First-principles data

At the PET-MAD-S 1.6 (machine-learned potential) level, Ba3Al2Pb2 (Immm, orthorhombic) shows an atomic volume of 36.9 Å3/atom.
At the rev-vdW-DF2 level, TaNbCN (Cm) shows an atomic volume of 11.2 Å3/atom.
According to PET-OMAD-S (machine-learned potential), Hf4Ti2C3N3 (Pm, monoclinic) has an atomic volume of 11.1 Å3/atom.
At the EAM (force field) level, hexagonal close-packed nickel shows an atomic volume of 11.0 Å3/atom. When Ni (Fm-3m) is measured, the volume is 10.94 Å³/atom (diffraction).
At the SevenNet-0 (machine-learned potential) level, Ru3Rh2Al5 (P4/mmm, tetragonal) ((100) in-plane biaxial strain of +2%) shows an atomic volume of 13.8 Å3/atom.
According to SevenNet-0 (machine-learned potential), Ba2CeZrO6 (P4/mmm, tetragonal) (under uniaxial strain of +1.2% in the [110] direction) has an atomic volume of 16.7 Å3/atom.
According to DFT (PBE), CsNaSe (P4/nmm, tetragonal) has an atomic volume of 34.7 Å3/atom. Experimentally, it has a volume of 33.56 Å³/atom (diffraction).
According to PET-OMAD-S (machine-learned potential), YNi4B (P6/mmm, hexagonal) has an atomic volume of 12.0 Å3/atom.
According to DFT (PBEsol), cubic potassium manganese trifluoride (NM calculation) has an atomic volume of 12.2 Å3/atom. Experimentally, KMnF3 (Pm-3m) has a volume of 14.66 Å³/atom (190 K, diffraction).
According to DFT (PBE), InAg7O4 (C2/m, monoclinic) (P = 5 GPa) has an atomic volume of 17.6 Å3/atom.
At the GFN1-xTB (tight binding) level, rutile titania (P42/mnm, tetragonal) (under uniaxial strain of -1% in the [001] direction) shows an atomic volume of 9.2 Å3/atom. Experiment gives unstrained TiO2 (P42/mnm) a volume of 10.38 Å³/atom (diffraction).
According to rev-vdW-DF2, In2SbF (P-6m2, hexagonal) (P = 1 GPa) has an atomic volume of 23.8 Å3/atom.
According to vdW-DF-cx, β-zirconium nitride chloride has an atomic volume of 17.1 Å3/atom. As measured, ZrNCl (R-3m) has a volume of 17.29 Å³/atom (diffraction).
At the MACE-MPA-0 (machine-learned potential) level, L11 CoPt (R-3m, rhombohedral) shows an atomic volume of 13.7 Å3/atom. In the lab, CoPt (P4/mmm) shows a volume of 13.34 Å³/atom (diffraction).
At the r2SCAN meta-GGA level, Y2HfZrO7 (Cm, monoclinic) shows an atomic volume of 13.5 Å3/atom.
At the PET-OMat-S (machine-learned potential) level, HgZnTe2 (R-3m, rhombohedral) shows an atomic volume of 26.8 Å3/atom.
According to SevenNet-0+D3(BJ) (machine-learned potential), LAO (LaAlO3) (R3m, rhombohedral) has an atomic volume of 13.4 Å3/atom. As measured, LaAlO3 (Pm-3m) has a volume of 11.11 Å³/atom (diffraction).
At the DFT-LDA level, mercuric sulfide (HgS) (P63mc, hexagonal) shows an atomic volume of 25.1 Å3/atom. Measurements on HgS (F-43m) find a volume of 25.05 Å³/atom (diffraction).
According to DFT (PBEsol), Ta2Nb2Mo2C3 (C2/m, monoclinic) ((001) in-plane biaxial strain of +1.5%) has an atomic volume of 13.5 Å3/atom.
At the PET-OMAD-S (machine-learned potential) level, Y3ScIn2N6 (Pmmm) (+3% biaxial strain in the (001) plane) shows an atomic volume of 13.9 Å3/atom.
According to PBE+D3(BJ), InGa2As3 (I-4m2, tetragonal) has an atomic volume of 25.1 Å3/atom.
At the PET-OMat-S (machine-learned potential) level, Zn7Se2Te5 (R3m, rhombohedral) ((0001) in-plane biaxial strain of -0.8%) shows an atomic volume of 27.5 Å3/atom.
At the r2SCAN meta-GGA level, aluminum antimonide (AlSb) shows an atomic volume of 29.6 Å3/atom. In experiments on AlSb (F-43m), the volume is 28.86 Å³/atom (diffraction).
At the DFT (PBE) level, Ni3ZnSi (Pm-3m, cubic) shows an atomic volume of 14.7 Å3/atom.